* ilmenite-type KSbO3: HSE06+D3(BJ)-ATM theoretical band gap 4.23 eV
* InY2AlN4 (P-4m2, #115): GW (G0W0@PBE) theoretical band gap 0.75 eV
* beta-Ge3N4, uniaxially strained by -1.6% along [0001]: DFT (r2SCAN) theoretical band gap 2.69 eV
* Mg2CdZnO4 (P4/mmm), -3% biaxial strain in the (001) plane: hybrid DFT (HSE06) theoretical band gap 1.71 eV
* K2SrNiN6O12 (Fm-3, #202): DFT (r2SCAN) theoretical band gap 1.87 eV
* WSe3 (P4/nmm): DFT-PBEsol theoretical band gap 0.00 eV
* Ti2TaNbRu4 (P4/mmm, #123), uniaxially strained by +2% along [110]: LDA (VWN) theoretical band gap 0.00 eV
* Sn2MnO4 (Fmmm, #69): DFT-PBE theoretical band gap 0.00 eV
* GaIn3N4 (Pm): DFT-PBE theoretical band gap 0.00 eV
* MgTi2O4 spinel (Fd-3m, #227), -2.4% (001) biaxial strain, out-of-plane dimension fixed: SCAN theoretical band gap 0.00 eV
* Al4SbAs2P (P-42m, #111): PBE+D3 theoretical band gap 0.68 eV
* C3Si (P3m1, #156), sheared by +2.4% between the [0001] and [1-100] axes: GW (G0W0@PBE) theoretical band gap 2.00 eV
* MoPt2-type VNi2, uniaxially strained by -2% along [100]: rev-vdW-DF2 theoretical band gap 0.00 eV
* WSSe (P3m1, #156): DFT (LDA) theoretical band gap 0.55 eV; vs measured: WSSe (P3m1): optical gap 1.9 eV (film, 1 layer, 0 K, photoluminescence)
* γ-Si3N4 (Fd-3m), +1.6% biaxial strain in the (110) plane: revPBE+D3(BJ) theoretical band gap 3.14 eV; vs measured: unstrained Si3N4 (cubic spinel, Fd-3m): band gap 4.8 eV (powder, soft X-ray absorption and emission spectroscopy)
* cubic BaTiO3, in the unit cell of PbTiO3: GW (G0W0@PBE) theoretical band gap 3.13 eV; vs measured: unstrained BaTiO3 (Pm-3m): band gap 3.41 eV (thermal gap from high-temperature equilibrium conductivity (above 600 C), conductivity minimum vs PO2)